## Al1 As1 In2 O6 (space group R3, #146)
CHGNet 0.3.0 (machine-learned potential) results
K0: 71 GPa

## TlGaSSe (space group P3m1)
r2SCAN+D3(BJ) results
K0: 27 GPa

## Fe1 Ta5 (space group P4/mmm, #123)
MACE-MPA-0 (machine-learned potential) results
K0: 226 GPa

## CrGa (space group P4/nmm)
PBEsol results
K0: 169 GPa

## Cd2 Pb3 Se5 (space group R-3m, #166)
SevenNet-0 (machine-learned potential) results
K0: 50 GPa

## Ag1 C2 Li1 (space group P-6m2, #187)
PBEsol+D3(BJ) results
K0: 51 GPa

## Mn1 Ru4 Si3 (space group I4/mmm, #139)
PBEsol results
K0: 271 GPa

## C1 Mn2 Ni1 Zn1 (space group P4/mmm, #123)
PET-OMat-S (machine-learned potential) results
K0: 159 GPa

## O2 Sn1 (space group Fd-3m, #227)
r2SCAN results
K0: 96 GPa
experiment: O2 Sn1 (P42/mnm): bulk modulus 203 GPa (polycrystal, ultrasonic)

## In6 O12 S1 Sr4 (space group I-43m, #217)
r2SCAN results
K0: 66 GPa

## Cd4 Hg3 S6 Se1 (space group R3m, #160)
PET-MAD-S 1.6 (machine-learned potential) results
K0: 56 GPa

## Ni2 Te3 (space group R-3, #148)
MACE-MPA-0 (machine-learned potential) results
K0: 62 GPa

## RhCoZnAl (space group F-43m)
vdW-DF3-opt1 results
K0: 195 GPa

## La1 Se1 Te1 Tl1 (space group R3m, #160)
r2SCAN results
K0: 32 GPa

## Cr1 Mo2 N4 Zr1 (space group P3m1, #156)
MACE-MPA-0 (machine-learned potential) results
K0: 294 GPa

## Co3 Hf2 Si1 (space group P6₃/mmc, #194)
r2SCAN results
K0: 209 GPa

## Al2 Ga3 P2 Sb3 (space group I-4m2, #119), lattice fixed to that of Ga₃Al₂As₂Sb₃
MACE-MPA-0 (machine-learned potential) results
K0: 47 GPa

## Ga1 Mn1 Sc1 (space group P4/nmm, #129)
r2SCAN results
remark: doubtful
K0: 80 GPa

## Al2 In1 O6 Sc1 (space group P-3m1, #164)
MACE-MPA-0 (machine-learned potential) results
K0: 187 GPa

## MnPt9Au2 (space group P4/mmm)
PET-OMat-S (machine-learned potential) results
K0: 194 GPa

## AgIrS2 (space group P-3m1)
PBEsol results
K0: 119 GPa

## Pt6 Sb1 Ta1 (space group P4/mmm, #123)
PBEsol results
K0: 229 GPa

## Cr4 V9 (space group R-3m, #166)
PET-OMat-S (machine-learned potential) results
K0: 176 GPa

## FePt2Zn (space group P4/mmm)
PBEsol results
K0: 217 GPa